With PBE, we obtain for the Va_{O}⁰ defect (next to 2 Ti) in O6 Pb2 Sn1 Ti1 (No. 38) (supercell size: 30 atoms) a mean outward shift of the defect site's first shell of neighbours of 0.155 Å and a largest shift of a host atom of 0.322 Å.
With r2SCAN+D3(BJ), we obtain for S4 Se2 Sn3 (No. 12) (remark: doubtful: it includes the strain energy of another functional's geometry) an energy of formation of -0.52 eV per atom.
With PBEsol, we obtain for ordered GeTe₀.₂₅Se₀.₇₅ (No. 160) a shear modulus (Hill average) of 28.83 GPa, a Young's modulus (Hill average) of 71.32 GPa, an elastic constant C11 of 103.3 GPa, an elastic constant C12 of 25.50 GPa, an elastic constant C13 of 28.82 GPa and an elastic constant C33 of 52.52 GPa.
In experiments on MoS2 (P63/mmc), the electron mass is 0.85 m_e (approximate, electron-doped surface layer, density of order 1e13 cm-2, ARPES). Calculations on 3R-MoS2 (R3m) with PBE+D3(BJ) yield a mean electron mass of 0.61 electron masses.
Calculations on the (010) surface of TiGeSi (Fdd2) (4.3 Å film) with PBE (remark: doubtful: it includes the strain energy of another functional's geometry) yield a surface energy of 1.51 J/m².
As measured, Nb3Sb (Pm-3n) has a volume of 18.24 Å³/atom (diffraction). With r²SCAN, we obtain for Cr3Si-type Nb₃Sb a volume of 18.4 Å³ per atom.
With MACE-MPA-0 (machine-learned potential), we obtain for O6 Pb1 Sr1 Ti2 (No. 99) an energy of formation of -2.88 eV per atom.
With SevenNet-0 (machine-learned potential), we obtain for C1 Hf2 N2 Ti1 (No. 156) a volume of 11.3 Å³ per atom.
Calculations on a freestanding sheet of titanium(III) oxychloride (No. 59) (1-layer) with rev-vdW-DF2 (remark: doubtful) yield a work function of 5.35 eV.
With vdW-DF-C09, we obtain for Cu3 Ni2 (001) (No. 71) (12.4 Å thick film) a surface energy of 2.53 J/m².
As measured, RhAl (Pm-3m) has a formation enthalpy of -212.7 kJ/mol (powder, direct synthesis calorimetry). Calculations on B2 rhodium aluminide with PBE yield an energy of formation of -1.05 eV per atom.
With PBE, we obtain for a neutral Si vacancy (site 2 of 4) in TaW3Si8 (C2/m) (36-atom cell) a density of states within about 0.4 eV of the Fermi level of 0.304 states/eV per atom.